formula, space group, system, functional, remark, electron effective mass [m_e], measured
HfSn2GeO8, Cmm2, -, GGA-PBEsol, -, 0.28, -
GeO8Si2Sn, Pmmm, "under biaxial strain of +3% in the (001) plane, other dimensions fixed", GGA-PBEsol, -, 0.24, -
BaCaHf2O6, I-42m, in the unit cell of SrCaHf2O6, optB86b-vdW, -, 0.85, -
ordered AlP0.6Sb0.4, R3m, -, r2SCAN meta-GGA, -, 0.36, -
Al2InN4Y, P2/m, -, GGA-PBEsol, -, 0.31, -
AlIn2O6Sc, I4/m, at p = 4 GPa, GGA-PBEsol, -, 0.18, -
Cu2InAlO4, P-3m1, -, r2SCAN meta-GGA, -, 0.55, -
Bi2FeO6Sc, R3, +2% biaxial strain parallel to (0001), PBE+U, doubtful, 4.12, -
ordered PbS0.5Se0.5, Amm2, -, DFT-LDA, -, 0.12, -
C3Si2, I-4m2, "+2.4% uniaxial deformation along [001], cell otherwise fixed", DFT-LDA, -, 0.37, -
ordered InSe0.625S0.375, Cm, -, DFT-LDA, -, 0.08, -
cubic AgCl6Rb2Sb, -, -, r2SCAN meta-GGA, -, 0.36, -
B2NP, P-6m2, -, DFT-LDA, -, 0.27, -
WMo3Te8, Imm2, at 1.5 GPa, r2SCAN+rVV10, doubtful, 0.47, -
La2O6PbZr, P2_1/c, -, r2SCAN meta-GGA, -, 0.75, -
Cd2Pb3Se2Te3, Cm, -, GGA-PBE, -, 0.56, -
cubic potassium fluorosilicate, Fm-3m, -, PBE+D3, -, 0.57, -
ordered Sc0.25Al0.75N, P3m1, at p = 8 GPa, GGA-PBEsol, -, 0.88, -
InGa2N3, P3m1, -1.2% uniaxial strain along [1-100], GGA-PBEsol, -, 0.07, -
SSeSn, -, two-dimensional (2D) nanosheet, GGA-PBEsol, doubtful, 0.33, -
AlB2N4Sc, P3m1, -, r2SCAN meta-GGA, -, 1.25, -
SnBeS2, P-6m2, -, GGA-PBE, -, 1.11, -
ZnTe, P63mc, -, GGA-PBE, -, 0.09, ZnTe (F-43m): electron mass 0.13 m_e
β-quartz germania, P6_222, -, mBJ, -, 0.48, -
WS2 (tungsten disulphide), P6_3/mmc, -, PBE+D3(BJ), -, 0.50, -
ordered Mg0.5Zn0.5O, P3m1, +2% biaxial strain parallel to (10-10), WC, -, 0.23, -
wurtzite GaP, P63mc, +0.5% uniaxial strain along [1-100], TASK, doubtful, 0.32, "unstrained GaP (F-43m): electron mass 0.34 m_e (300 K, optical)"
rocksalt magnesia, -, +1% biaxial strain parallel to (001), GGA-PBEsol, -, 0.34, -
AsI2RbSr2, P-6m2, -, rSCAN, -, 0.27, -
KSrVO4 (potassium strontium vanadate), Pnma, -1.5% biaxial strain parallel to (100), GGA-PBE, doubtful, 4.91, -
GeHf2O8Sn, Cmmm, +1.5% biaxial strain parallel to (010), r2SCAN meta-GGA, -, 0.34, -
ordered Sc0.6In0.4N, R-3m, -, GGA-PBEsol, -, 0.59, -